Computed values

When Sb (R-3m) is measured, the shear modulus is 19.6 GPa (291 K), the Young's modulus is 79 GPa, the Poisson's ratio is 0.33 (293 K), the C11 is 101.3 GPa (single crystal, 295 K), the C12 is 31.4 GPa (trigonal, single crystal, 298 K) and the C13 is 26.4 GPa (single crystal, ultrasonic pulse echo). When gray antimony (Sb) is calculated with revPBE, the polycrystalline shear modulus G is 19.8 GPa, the isotropic Young's modulus is 48.2 GPa, the isotropic Poisson ratio ν is 0.216, the elastic constant C11 is 81.7 GPa, the elastic constant C12 is 21.9 GPa and the elastic constant C13 is 16.4 GPa. Measurements on Hf (P63/mmc) find a C33 of 196.9 GPa (single crystal, 300 K), a C44 of 55.7 GPa (single crystal, 300 K) and a C66 of 52 GPa (hcp, single crystal, 298 K, contains 4.1 mass% Zr). We ran rev-vdW-DF2 on hcp hafnium and found that its elastic constant C33 is 203 GPa, its elastic constant C44 is 50.6 GPa and its elastic constant C66 is 56.5 GPa. We ran vdW-DF2 on LuCd4O(BO3)3 (space group Cm) and found that its calculated minimum direct energy gap is 1.83 eV. Experimentally, AsI3 (R-3) has a formation enthalpy of -13.7 kcal/mol, or -0.149 eV/atom (298 K). We ran PBEsol on arsenic(III) iodide (space group R-3) (remark: it relaxed far from the starting structure) and found that its enthalpy of formation is -0.2 eV atom⁻¹. We ran HSEsol on YCd4O(BO3)3 (space group Cm) and found that its a is 7.847 Å, its lattice constant b is 15.588 Å, its cell parameter along the c axis is 3.461 Å and its unit cell parameter beta is 99.91 degrees. Experiment gives CaSi2O5 (C2/c) a bulk modulus of 178.2 GPa (titanite structure, A2/a, isothermal, high-pressure phase, K' fixed at 4, high-pressure X-ray diffraction). When titanite-type CaSi2O5 is calculated with r2SCAN+rVV10, the compression modulus is 185 GPa. When chalcopyrite-type zinc silicon phosphide is calculated with B3LYP, the elastic constant C33 is 137 GPa, the elastic constant C44 is 74.5 GPa and the elastic constant C66 is 71.2 GPa. When NaV2O4 (space group C2/c) is calculated with HSEsol, the enthalpy of formation is -2.5 eV atom⁻¹. In the lab, Ag3CuS2 (I41/amd) shows a band gap of 1.05 eV (jalpaite, 298 K, direct). When jalpaite Ag3CuS2 (at the r2SCAN geometry) is calculated with QSGW, the calculated bandgap energy is 1.3 eV. We ran HSEsol on Ni2MnGa (space group Fm-3m) and found that its volume per atom is 12 Å^3/atom. We ran HSE06+D3 on Li2TiGeO5 (space group P4/nmm) and found that its electronic dielectric constant is 3.34. In the lab, Sr3Ti2O7 (I4/mmm) shows a = 3.901, c = 20.339 Å (Rietveld refinement of powder X-ray diffraction). We ran revPBE on Ruddlesden–Popper Sr3Ti2O7 (space group I4/mmm) and found that its a is 3.962 Å and its cell parameter along the c axis is 20.609 Å. When ZnSe (F-43m) is measured, the cohesive energy is 2.7 eV per atom (zincblende). We ran r2SCAN on zinc-blende ZnSe and found that its E_coh is 2.85 eV atom⁻¹. Experimentally, CsCl (Pm-3m) has a C44 of 8.04 GPa (CsCl type, single crystal, 298 K). We ran revTPSS on alpha-cesium chloride (space group Pm-3m) and found that its elastic constant C33 is 33.6 GPa, its elastic constant C44 is 7.6 GPa and its elastic constant C66 is 7.6 GPa. In experiments on SrHfO3 (Pnma), the formation enthalpy is -426.26 kcal/mol (298 K). We ran r2SCAN+rVV10, corrected for spin-orbit coupling on orthorhombic perovskite strontium hafnate (space group Pnma) and found that its enthalpy of formation is -3.7 eV atom⁻¹. We ran r2SCAN+D3 on FeB-type titanium monoboride and found that its magnetic moment per atom is 0.0 μB per atom. We ran r2SCAN on Na2Ti2As2O (space group I4/mmm) and found that its speed of sound (shear) is 3.16 km/s and its characteristic Debye temperature Θ is 389 K. Experiment gives Y3Al5O12 (Ia-3d) an optical gap of 6.9 eV (295 K, host exciton peak). We ran B3LYP on yttrium aluminum garnet (Y3Al5O12) and found that its calculated bandgap energy is 6.6 eV. When MgAgAs-type ErPdSb is calculated with r2SCAN0 (remark: 4f levels left out), the calculated minimum direct energy gap is 1.94 eV. In experiments on NdFeO3 (Pnma), a = 5.59, b = 7.76, c = 5.45 Å (orthorhombic perovskite, 300 K, Pnma setting, neutron powder diffraction, on the paper's own axes). We ran PBE on neodymium orthoferrite (NdFeO3) and found that its a is 5.695 Å, its lattice constant b is 7.795 Å and its cell parameter along the c axis is 5.455 Å. Experiment gives ThSi (Pnma) a formation enthalpy of -126 kJ/mol (298 K). We ran SCAN on ThSi (space group Pnma) and found that its enthalpy of formation is -0.7 eV atom⁻¹. Measurements on HgF (I4/mmm) find a formation enthalpy of -485 kJ/mol for Hg2F2 (298 K). When mercury(I) fluoride (space group I4/mmm) is calculated with PET-OMATPES (a learned potential that was trained on r2SCAN), at its own relaxed structure and not DFT's, the enthalpy of formation is -1.3 eV atom⁻¹. In the lab, ZrFe2 (Fd-3m) shows a formation enthalpy of -75 kJ/mol. When C15 ZrFe2 (space group Fd-3m) is calculated with LAK, the enthalpy of formation is -0.1 eV atom⁻¹. We ran PBE0 on K2AgVS4 (space group Fddd) (on the r2SCAN+rVV10 structure) and found that its calculated bandgap energy is 3.0 eV.